Calculated properties

formula & symmetry & case & experiment & method & remark & result \\
\hline
GaB₄N₅ & No. 160 & C_N defect (site 1 of 5), C doping level: 6.67% & - & PBEsol & - & calculated E_LUMO − E_HOMO 0.000 eV \\
ordered Ge₀.₂₅Si₀.₇₅O₂ & No. 65 & B_Si defect (site 2 of 2), site fraction 1/6 & - & LDA & doubtful: it includes the strain energy of another functional's geometry & substitution energy E_sub 5.07 eV \\
ordered W₀.₅Mo₀.₅N & No. 26 & Nb_Mo defect, site fraction 1/8 & - & r2SCAN & - & substitution energy E_sub -1.26 eV \\
Sb2S3 & R-3m & - & Sb2S3 (Pnma): volume 24.25 Å³/atom (173 K, diffraction) & optB88-vdW & - & mean atomic volume 25.2 Å³/atom \\
MgZnHg2Te4 & I-4 & - & - & PBEsol & - & mixing energy relative to MgZn₃Te₄ and MgHg₃Te₄ in the I4̄2m structure 0.606 meV atom⁻¹ \\
IrCu & No. 187 & - & - & PBEsol & - & density of states within about 0.4 eV of the Fermi energy 1.091 states/eV per atom \\
Ca2WN2 & C2/m & (010) surface, 5.2 Å film & - & PBE & - & density of states within about 0.2 eV of the Fermi energy 0.532 states/eV per atom \\
CdHgZnTe3 & Imm2 & (010) surface, 4.5 Å film & - & PBEsol & - & specific surface energy 0.22 J/m² \\